{"formula": "BaCrReO6", "sg": "P312", "xc": "HSE06", "calculated least direct gap [eV]": 2.47, "calculated band gap with spin-orbit coupling [eV]": 2.35}
{"formula": "Sn2O3", "sg": "R-3", "xc": "HSE06", "calculated least direct gap [eV]": 3.54, "density [g/cm³]": 5.03, "energy above competing phases [meV/atom]": 47}
{"formula": "GaTiOF5", "sg": "P1", "xc": "HSE06", "calculated least direct gap [eV]": 5.99}
{"formula": "ZnMnTe2", "sg": "P-4m2", "xc": "HSE06", "calculated least direct gap [eV]": 2.60, "calculated band gap with spin-orbit coupling [eV]": 2.40, "lab value": "ZnMnTe2 (alloy, F-43m): optical gap = 2.0 eV (UV-vis-NIR absorption edge)"}